Experimentally, unstrained In2S3 (beta, I41/amd) has a highest zone-centre phonon of 368 cm⁻¹ (300 K, Raman). Within WC, corundum-type diindium trisulfide (+1% biaxial strain in the (10-10) plane) (remark: without LO-TO splitting) is found to have a highest zone-center phonon of 332 cm⁻¹. WNbS2Te2 in Cm was studied in rVV10, where its volume equals 23.3 Å³ per atom. Within r²SCAN+D3(BJ), Nb4Si3GeSe4 in I-42m is found to have a volume of 18.4 Å³ per atom. Ag1 Ga2 Li1 Te4 in I-4 was studied in DFT (r2SCAN), where its calculated smallest direct gap equals 1.479 eV. vanadium(V) fluoride in P4/n (at 3 GPa) was studied in rVV10 (remark: without LO-TO splitting), where its highest zone-center phonon equals 742 cm⁻¹. Within r²SCAN-L, N2 Nb2 Ti1 Zr1 in Pm (on the lattice of ZrTiMo2N2) is found to have a density of states within about 0.2 eV of the Fermi level of 0.397 states/eV per atom. Within PET-MAD-S 1.6 (machine-learned potential), In2 Ir1 Rh1 in Pmmm (remark: doubtful: it relaxed to a cell whose proportions differ from the given one's by over 8%) is found to have a shear modulus (Hill average) of 51.62 GPa, a Young's modulus (Hill average) of 139.7 GPa, a Poisson's ratio (Hill average) of 0.353, a longitudinal speed of sound in a polycrystal of 4.170 km/s, a transverse speed of sound in a polycrystal of 1.987 km/s and an elastic Debye temperature of 260.5 K. Sr2Ag2PAs in P-6m2 (at 1 GPa) was studied in hybrid DFT (HSE06), where its lowest optical phonon at the zone centre (negative if imaginary) equals 66.46 cm⁻¹. C1 Hf2 Rh6 in Fm-3m was studied in SCAN (remark: doubtful: it includes the strain energy of another functional's geometry), where its formation energy equals -0.78 eV per atom. Ag2 Ge1 P1 Sr1 in I4mm was studied in BEEF-vdW, where its density of states within about 0.2 eV of the Fermi level equals 0.217 states/eV per atom. Ga2 N2 Nb1 Sn3 in P3m1 was studied in DFT-PBEsol, where its calculated band gap equals 0.00 eV. Within PET-OMat-S (machine-learned potential), Au3 Cu2 In1 in P-6m2 is found to have a formation energy of 0.07 eV per atom. Within hybrid DFT (HSE06), Ba1 C1 F1 in C2/m (+1.2% biaxial strain in the (001) plane) is found to have a calculated band gap of 4.56 eV. Within DFT (r2SCAN), ordered InAs0.8Sb0.2 in R3m (+1.5% uniaxial strain along [11-20]) is found to have a lattice constant c of 53.59 Å, a density of 5.510 g/cm³, a mean distance to the nearest neighbour of 2.661 Å, a shortest distance from In to its first shell of neighbours of 2.637 Å, a longest distance from In to its first shell of neighbours of 2.833 Å and a mean transverse strain of -0.434 %. Co2 Cu3 Ni1 Sn6 in R-3 (at 12 GPa) was studied in DFT (r2SCAN), where its volume equals 16.1 Å³ per atom. Within DFT-PBEsol, Al1 Ge1 Pt1 in F-43m is found to have a highest zone-centre vibration of the computed cell of 273.0 cm⁻¹. ordered In1.5Al0.5S3 in R3 was studied in HSE12s+SOC, where its calculated smallest direct gap equals 2.297 eV and its hole mass (harmonic mean over directions) equals 0.654 m_e. Within rev-vdW-DF2, Ga1 In1 S1 Se1 in Cm (-0.75% biaxial strain in the (001) plane) is found to have a volume of 23.7 Å³ per atom. N6 Sc5 Y1 in P2/m was studied in hybrid DFT (HSE06), where its calculated band gap equals 0.90 eV. Co1 Ga5 Hf1 in P4/mmm was studied in r²SCAN+rVV10, where its formation energy equals -0.37 eV per atom. Within hybrid DFT (HSE06), Ag3 Co4 Si4 in I-43m (remark: doubtful: it includes the strain energy of another functional's geometry) is found to have a formation energy of 0.11 eV per atom. Mn1 Se2 Zn1 in P-4m2 was studied in SCAN+rVV10 (remark: not the ground state), where its electron effective mass equals 0.82 electron masses. Ba1 Sr1 Te4 Ti1 in P21/m was studied in PBE0+SOC, where its volume equals 37.2 Å³ per atom. Within rev-vdW-DF2, Al2 S1 Se2 in C2/m (remark: without LO-TO splitting) is found to have a highest zone-center phonon of 439 cm⁻¹. CdPtSn2O6 in Cmmm (at 6 GPa) was studied in DFT (r2SCAN) (remark: without LO-TO splitting), where its highest zone-center phonon equals 760 cm⁻¹. Ba5 S2 Se4 Sr1 in C2/m was studied in PET-OMAD-S (machine-learned potential), where its formation energy equals -2.05 eV per atom. Within DFT-PBEsol, Cd1 Mg1 S3 Te1 Zn2 in Cm (remark: doubtful) is found to have a mean electronic relative permittivity of 6.351 and a long-wavelength refractive index (mean over directions) of 2.520. Within r²SCAN+SOC, Au2 Cu1 In2 Sb1 in R3m is found to have a density of states within about 0.2 eV of the Fermi level of 0.351 states/eV per atom. Within rigid-ion Morse (force field), strontium zincate in Pnma (at 4 GPa) is found to have a lowest optical phonon at the zone centre (negative if imaginary) of 33.69 cm⁻¹. LiAgAl2Se4 in I-4 was studied in DFT-PBEsol, where its bulk modulus equals 49 GPa. S3 Se3 Sn2 Ti1 in P3m1 (on the lattice of ZrSn2S3Se3) was studied in B1WC, where its calculated band gap equals 1.20 eV. As1 B1 Ga1 Sb1 in P3m1 was studied in PET-MAD-S 1.6 (machine-learned potential), where its bulk modulus equals 75 GPa.